Computed values

| formula | symmetry | system | theory | result | experiment |
|---|---|---|---|---|---|
| Sr2MgP2 | Pnma | - | DFT (r2SCAN) | volume 27 Å³/atom | - |
| LiFe2Cr3O8 | R-3m | - | DFT (r2SCAN) | largest atomic moment 3.60 μB; magnetisation 0.08 T; lead of parallel spins over the best other order -211 meV per magnetic atom | Li0.5FeCr1.5O4 (alloy, spinel): saturation moment per atom = 0.0786 μB |
| strontium zinc oxysulfide (SrZnOS) | P6_3mc | - | r2SCANh | calculated band gap 3.8 eV | - |
| RbPt2B2 | Fddd | - | DFT (r2SCAN) | magnetic moment 0.0 μB/atom | - |
| Zr2Cd | I4/mmm | (103) slab | DFT (r2SCAN) | surface energy 1.5 J/m2 | - |
| LiSrAgC4 | P1 | - | DFT (r2SCAN) | volume 16 Å³/atom | - |
| Cu2ZnSiTe4 | I-4 | - | DFT (PBE) | formation energy -0.2 eV/atom | - |
| Cs2BeMn2Te4 | P42/mcm | - | r2SCAN+rVV10 | spin polarisation of a current along its best direction 0.0 %; largest altermagnetic splitting 0.00 eV; mean altermagnetic splitting 0.000 eV; lead of the best altermagnetic order over the best other -2.0 meV per magnetic atom | - |
| dichromium pentafluoride (Cr2F5) | C2/c | - | r2SCAN+U+rVV10 | magnetic moment 0.0 μB/atom | - |
| H5P3O10 | P1 | spin polarization neglected | r2SCAN+rVV10 | formation energy -1.8 eV/atom | - |
| AlZrGe2N5 | R3m | - | DFT (r2SCAN) | calculated band gap 0.8 eV | - |
| Aurivillius-phase barium bismuth tantalate | I4/mmm | - | hybrid DFT (HSE06) | calculated band gap 3.5 eV | - |
| dirubidium trisulfide (Rb2S3) | Cmc2_1 | - | derived from G0W0 with the Bethe-Salpeter equation (from r2SCAN) | calculated mismatch between the optical gap and 3.9 eV 1.46 eV | - |
| ThCuTlPo3 | Cmcm | - | r2SCAN+rVV10 | magnetic moment 0.0 μB/atom | - |
| NaCl-type thorium monosulphide | - | - | DFT (r2SCAN) | formation energy -2.0 eV/atom | formation enthalpy = -395.4 kJ/mol (298.15 K) |
| La2GaPS6 | Pc | - | DFT (r2SCAN) | shear modulus 23 GPa; Young's modulus 60 GPa | - |
| Ca2PdPb | Fm-3m | - | DFT (PBE) | density 6.27 g/cm³; energy above competing phases 73 meV/atom; cohesive energy 3.16 eV/atom; states at Fermi level 0.59 per eV per atom | - |
| LiCoF4 | P2_1/c | - | DFT (r2SCAN) | density 3.69 g/cm³; energy above competing phases -21 meV/atom; cohesive energy 4.17 eV/atom | - |
| HfRuOsSi | F-43m | - | DFT (r2SCAN) | density 14.08 g/cm³; energy above competing phases 77 meV/atom; cohesive energy 7.05 eV/atom | - |
| CuZnBeSe3 | C2221 | - | DFT (PBE) | formation energy -0.5 eV/atom | - |
| aluminium orthoborate (AlBO3) | C2/c | - | DFT (PBEsol) | volume 8 Å³/atom | AlBO3 (R-3c): volume = 7.91 Å³/atom (diffraction) |
| Fe3GaO6 | Pna2_1 | - | DFT (r2SCAN) | formation energy -1.8 eV/atom | - |
| LaY2Ge6 | P-4m2 | compare: mixture | RPBE against the same mixture | energy in RPBE above the mixture of its competing phases 33 meV per atom | - |
| Sr2CoGaO5 | Cc | - | r2SCAN+U | magnetic moment 0.0 μB/atom | - |